{"compound": "Lu4O3S3", "space_group": "Pm", "method": "PBEsol", "volume per atom [Å³/atom]": 17.4}
{"compound": "SnGe2SiO8", "space_group": "Pm", "method": "r²SCAN", "volume per atom [Å³/atom]": 9.6}
{"compound": "B19′ NiTi", "method": "PBEsol", "volume per atom [Å³/atom]": 13.2, "measured": "volume = 13.73 Å³/atom (diffraction)"}
{"compound": "NiAl2", "space_group": "Immm", "method": "PBE", "volume per atom [Å³/atom]": 13.5}
{"compound": "NaAgSc2Te3Se", "space_group": "P4/mmm", "method": "PBEsol", "volume per atom [Å³/atom]": 24.3}
{"compound": "Pb3S2Se", "space_group": "P-3m1", "method": "PET-MAD-S 1.6 (machine-learned potential)", "volume per atom [Å³/atom]": 27.7}
{"compound": "dhcp aluminium", "method": "LDA", "volume per atom [Å³/atom]": 15.8, "measured": "Al (Fm-3m): volume = 16.41 Å³/atom (diffraction)"}
{"compound": "1T-hafnium(IV) selenide", "space_group": "P-3m1", "method": "LDA", "volume per atom [Å³/atom]": 23.2}
{"compound": "Bi2Sb2SeSTe4", "space_group": "Cm", "method": "r²SCAN", "volume per atom [Å³/atom]": 32.7}
{"compound": "ordered Mg0.75Zn0.25O", "space_group": "Cmmm", "method": "MACE-MPA-0 (machine-learned potential)", "volume per atom [Å³/atom]": 9.8}
{"compound": "ordered BeTe0.5Se0.5", "space_group": "P-4m2", "method": "PET-MAD-S 1.6+D3(BJ) (machine-learned potential)", "volume per atom [Å³/atom]": 19.5}
{"compound": "CuSnO2", "space_group": "P4mm", "method": "PBE+D3(BJ)", "volume per atom [Å³/atom]": 15.3}
{"compound": "GeC2Si3N8", "space_group": "Pm", "method": "SevenNet-l3i5 (machine-learned potential)", "volume per atom [Å³/atom]": 9.5}
{"compound": "ordered Hf0.5Zr0.5Ru", "space_group": "Fm-3m", "method": "PBE", "volume per atom [Å³/atom]": 17.2}
{"compound": "AlIn3N2As2", "space_group": "P3m1", "method": "MACE-MPA-0 (machine-learned potential)", "volume per atom [Å³/atom]": 20.0}
{"compound": "zinc-blende Si0.5Ge0.5", "method": "rSCAN", "volume per atom [Å³/atom]": 21.4}